Calculated properties

With DFT (LDA), we obtain for Rb2Cd2SSe2 [C2/m] a calculated widest gap near the Fermi level of 1.051 eV and a calculated gap between filled and empty levels of 1.051 eV.

Calculations on a La substitutional on Ba (LaBa) in BaAgAsTe3 [No. 11] (1-in-4 replacement) with DFT-PBEsol yield a calculated widest gap near the Fermi level of 0.249 eV and a calculated gap between filled and empty levels of 0.000 eV.

With DFT-HSE06, we obtain for a neutral vacant sulfur site in Cd$_{2}$OS [P3m1] (36-site supercell) a calculated widest gap near the Fermi level of 1.137 eV and a calculated gap between filled and empty levels of 1.137 eV.

With HISS, we obtain for a sulfur-for-oxygen substitution (site 2 of 7) in barium cadmium pyrophosphate (BaCdP$_{2}$O$_{7}$) [P$\bar{1}$] (substitution level 1/28) a calculated widest gap near the Fermi level of 5.931 eV and a calculated gap between filled and empty levels of 5.931 eV.

When undoped BeO (P63mc) is measured, the band gap is 10.59 eV (ground-state structure, not zinc-blende). With DFT-HSE06, we obtain for a ruthenium-for-beryllium substitution in wurtzite beryllium oxide (5.56% Ru doping) a calculated widest gap near the Fermi level of 2.055 eV, a calculated gap between filled and empty levels of 0.853 eV, a net spin moment of the cell of 2 μB and a largest spin moment on one atom of 1.534 μB.

With DFT (LDA), we obtain for a zinc-for-boron substitution in lithium borohydride phase III (substitution level 1/8) a calculated widest gap near the Fermi level of 2.519 eV and a calculated gap between filled and empty levels of 0.309 eV.

Calculations on β-Y2Si2O7 [C2/m] with DD-RSH-CAM yield a calculated widest gap near the Fermi level of 8.722 eV and a calculated gap between filled and empty levels of 8.722 eV.

In the lab, In3GaAs4 (alloy, F-43m) shows a band gap of 0.57 eV (13 K, photoluminescence). Calculations on In3GaAs4 [Pmm2] with DFT-HSE06 yield a calculated widest gap near the Fermi level of 0.466 eV and a calculated gap between filled and empty levels of 0.466 eV.

With LAK, we obtain for CdZn$_{2}$S$_{2}$Te [Imm2] a calculated widest gap near the Fermi level of 1.344 eV and a calculated gap between filled and empty levels of 1.344 eV.

With DFT-PBEsol, we obtain for an atomically thin sheet of Bi$_{2}$STeI$_{2}$ a calculated widest gap near the Fermi level of 1.430 eV and a calculated gap between filled and empty levels of 1.430 eV.

Calculations on a phosphorus-for-oxygen substitution (next to 5 Li and 1 U) in Li$_{4}$UO$_{5}$ [I4/m] (substitution level 1/20) with r2SCANh (remark: doubtful) yield a calculated widest gap near the Fermi level of 1.484 eV and a calculated gap between filled and empty levels of 1.484 eV.

In the lab, undoped ZnS (2H, P63mc) shows a band gap of 3.91 eV (2 K, gap at Gamma). Calculations on Pd substituting for Zn in wurtzite ZnS [P63mc] (1 in 18) with LC-ωPBE (remark: doubtful) yield a calculated widest gap near the Fermi level of 6.217 eV.

With HSE06+D3(BJ), we obtain for an arsenic-for-sulfur substitution (site 4 of 4) in In$_{3}$GaSe$_{2}$S$_{2}$ [P3m1] (substitution level 1/12) a calculated widest gap near the Fermi level of 0.705 eV, a calculated gap between filled and empty levels of 0.259 eV, a net spin moment of the cell of 1 μB and a largest spin moment on one atom of 0.221 μB.

With GAM, we obtain for TlMnAsI$_{6}$ [P312] a calculated widest gap near the Fermi level of 1.592 eV and a calculated gap between filled and empty levels of 1.592 eV.

Calculations on GaAl$_{5}$As$_{6}$ [C222] with DFT-r2SCAN yield a calculated widest gap near the Fermi level of 1.794 eV and a calculated gap between filled and empty levels of 1.794 eV.

Measurements on SiO2 (P3221) find a band gap of 9.0 eV (quartz, approximate). Calculations on low quartz (silica) with HSE06+SOC yield a calculated widest gap near the Fermi level of 7.809 eV and a calculated gap between filled and empty levels of 7.809 eV.